SnSi5C6 (P3m1) by PET-OMat-S (machine-learned potential) → elastic constant C44 134.7 GPa
Al2B2N3P (Amm2) by DFT (PBE) → lattice constant a 3.020 Å, lattice constant b 6.007 Å, lattice constant c 8.882 Å, density 3.062 g/cm³, mean distance to the nearest neighbour 1.780 Å
ordered Zr0.5Ti0.5Se2 (I-4m2) by GFN1-xTB (tight binding) → density of states within about 0.2 eV of the Fermi level 0.554 states/eV per atom
ordered Ta0.25Nb0.75C (Pmm2) by optB88-vdW → density of states within about 0.4 eV of the Fermi level 0.230 states/eV per atom
AgGaSeTe (P4mm), on the lattice of InGaSeTe by r2SCAN meta-GGA → mean Fermi velocity 6.040 10⁵ m/s
α-quartz silicon dioxide, +2.25% biaxial strain in the (0001) plane, other dimensions held by DFT (PBEsol) (remark: without LO-TO splitting) → highest zone-center phonon 1149 cm-1 [measured: unstrained SiO2 (P3221): highest zone-centre phonon 1157 cm⁻¹ (1.5 K, infrared reflectivity fit)]
MgPb (P4/mmm), +2.4% biaxial strain in the (001) plane by DFT (PBE) → lattice constant a 3.784 Å, lattice constant c 3.697 Å, density 7.263 g/cm³, mean distance to the nearest neighbour 3.252 Å, shortest distance from Pb to its first shell of neighbours 3.252 Å, longest distance from Pb to its first shell of neighbours 3.784 Å
Cu2H6Li (P321) by RPBE+D3 → computed band gap 0.0 eV
ordered PbHf0.5Ti0.5O3 (P4mm), +1% uniaxial strain along [001], other dimensions held by DFT (PBE) → computed band gap 2.4 eV
zinc-blende gallium(III) nitride (F-43m) by DFT (PBE) → computed band gap 1.6 eV [measured: band gap 3.23 eV (zincblende, 298 K)]
Al6Ca4O12S (I-43m) by DFT (PBE) → volume 16 Å³/atom
ordered Sn0.25Si0.25Ge0.5 (I-42d) by PET-OMAD-S (machine-learned potential) → volume 25 Å³/atom
L10 PtNi (P4/mmm) by SevenNet-0 (machine-learned potential) → volume 13 Å³/atom
ordered Hg0.5Zn0.5Se0.5Te0.5 (P3m1) by DFT (PBEsol) → density 6.912 g/cm³, mean distance to the nearest neighbour 2.546 Å, lattice constant a 4.309 Å, lattice constant c 7.060 Å, mean distance from the Hg site to its 4 nearest neighbours 2.698 Å
ordered In0.5Ga0.5AlO3 (Cm), +1.5% biaxial strain in the (010) plane by PBE+D3(BJ) → computed smallest direct gap 2.744 eV
TiMn3O6 (R3) by PBE+rVV10L (remark: doubtful) → electron effective mass 2.14 m_e
Al2AsGaP2 (P3m1), +1.5% biaxial strain in the (10-10) plane by DFT (PBE) → hole mass (harmonic mean over directions) 0.201 m_e, energy relative to the unstrained cell 4.572 meV/atom, mean in-plane stress, positive in tension 2.261 GPa
EuSe2Zn (R-3m) by MACE-MPA-0 (machine-learned potential) (remark: without LO-TO splitting) → highest zone-center phonon 158 cm-1
AgAu2Sn (Amm2), +4.5% uniaxial strain along [001] by DFT (PBEsol) → computed band gap 0.0 eV
MoNbW (P3m1), -3% biaxial strain in the (0001) plane, other dimensions held by DFT (PBE) → mean Fermi velocity 8.138 10⁵ m/s
Ge2N2O (Cmc21), +1% biaxial strain in the (001) plane, other dimensions held by DFT (PBEsol) (remark: doubtful) → hole mass (harmonic mean over directions) 1.596 m_e
AuCs2H6Pt (Fm-3m) by DFT (PBE) → formation energy -0.2 eV/atom
copper gallium oxide (CuGaO2) (P3m1) by DFT-LDA → density of states within about 0.2 eV of the Fermi level 0.413 states/eV per atom, mean Fermi velocity 1.236 10⁵ m/s, largest spin moment on one atom 0.000 μB
As4Ge3 (P63/m) by r2SCAN meta-GGA → volume 27 Å³/atom
Ga2InSb3 (C222) by r2SCAN meta-GGA → volume 31 Å³/atom
thorium ditelluride (ThTe2) (Pnma) by SevenNet-0 (machine-learned potential) → lowest optical phonon at the zone centre (negative if imaginary) 36.60 cm⁻¹
AlZn (Pmma) by DFT (PBE) → density 4.730 g/cm³, mean distance to the nearest neighbour 2.753 Å, lattice constant a 4.802 Å, lattice constant b 2.863 Å, lattice constant c 4.717 Å, mean distance from the Al site to its 12 nearest neighbours 2.844 Å
In2SnTi12Tl (P-6m2), +0.75% uniaxial strain along [0001] by r²SCAN+SOC → density of states within about 0.4 eV of the Fermi level 1.046 states/eV per atom
Mg2O7Zn5 (R3m), at 8 GPa by DFT-LDA → computed band gap 1.0 eV
AgCo2Sn (Pmm2) by DFT (PBEsol) → density 10.03 g/cm³, mean distance to the nearest neighbour 2.641 Å, lattice constant a 4.351 Å, lattice constant b 5.338 Å, lattice constant c 4.908 Å, mean distance from the Co site to its 12 nearest neighbours 2.716 Å
ordered Al0.5Ga0.5P0.5As0.25Sb0.25 (Cm) by DFT (PBEsol) (remark: doubtful) → electron effective mass 0.14 m_e
ordered Li2Si0.5Ge0.5O3 (Cm), +2.4% uniaxial strain along [001] by rigid-ion Morse (force field) → energy relative to the unstrained cell 2.120 meV/atom, uniaxial stress, positive in tension 2.716 GPa